Calculated properties

Calculations on Nb₂IrPdSi₂ [Pmc2₁] with r²SCAN+D3(BJ)-ATM yield a computed band gap of 0.0 eV.
Calculations on Al₃GaP₃Sb [Amm2] with r2SCAN yield a bulk modulus of 79 GPa.
With SevenNet-l3i5 (machine-learned potential), we obtain for the (11-20) surface plane of LaSc₂NO₂ [P-3m1] (4.8 Å film) a surface energy of 1.2 J/m2.
Experimentally, CaB2F8 (Pbca) has a volume of 12.56 Å³/atom (diffraction). With rev-vdW-DF2, we obtain for CaB₂F₈ [C2/m] a volume of 12 Å³/atom.
Calculations on a Re-for-Ta substitution in α-SrTa₂O₆ (1 in 8) with PBEsol (remark: doubtful: differences from other cells or methods may come from unequal k-meshes, smearings or other settings) yield a largest spin moment on one atom of 0.919 μB.
Calculations on an Al-for-Ge substitution in CaYPd₅Ge₂ [P4/mmm] (1 in 8) with MACE-MPA-0 (machine-learned potential) yield a substitution energy of -0.2 eV.
With r2SCAN, we obtain for an Al-for-Mn substitution in Ba₂MnS₃ [Pnma] (25% Al) (remark: not the ground state) a lattice constant a of 8.839 Å, a lattice constant b of 4.330 Å, a lattice constant c of 17.12 Å, a mean distance from the doped site to its 4 nearest neighbours of 2.343 Å and a change in volume per atom of -0.538 %.
With r2SCAN, we obtain for neutral antisite Sc on the P sublattice in Sc₂Rh₅P₂ [P4/mmm] (36-atom cell, from the pure elements) a defect formation energy of 2.7 eV.